Simulation summary

Q: What does DFT-LDA give for GeBiSbTe4 in R3m, no. 160?
A: The C44 is 39.01 GPa and the polycrystalline Poisson's ratio ν (Hill average) is 0.233.

Q: What does r2SCAN+rVV10 give for an ultrathin sheet of PbSnO2 in P4/nmm, no. 129 (4 layers)?
A: The calculated E_gap is 0.91 eV.

Q: What does GGA-PBEsol give for Ba2TiSnO6 in Fm-3m, no. 225?
A: The V/N is 13.3 A^3/atom.

Task: estimate the GGA-PBEsol result for Fe3CoPdNi in Amm2, no. 38.
Answer: net magnetization 1.71 μ_B/atom

Task: estimate the MS2 result for the (0001) surface plane of hexagonal WSi2 in P6222, no. 180 (8.8 Å film) (remark: doubtful: it includes the strain energy of another functional's geometry).
Answer: surface energy γ 2.25 J/m^2

Q: What does r²SCAN give for hcp Ag?
A: The lattice parameter along the a axis is 2.901 Å and the c-axis lattice parameter is 4.767 Å.
Measurements on Ag (P63/mmc) find a = 2.93, c = 4.79 Å (diffraction).

Task: estimate the GGA-PBE result for a neutral W vacancy in W2B in I4/mcm, no. 140 (under -2% of biaxial strain in the (001) plane, 24-atom cell).
Answer: average outward relaxation of the first-neighbor shell around the defect -0.044 Å and maximum host-atom displacement 0.103 Å

Task: estimate the DFT-LDA result for Nb3As3IBr2 in Cm, no. 8 (remark: doubtful: it includes the strain energy of another functional's geometry).
Answer: energy of mixing ΔE_mix (reference states: NbAsI and NbAsBr, both in space group Cm) 14.78 meV atom⁻¹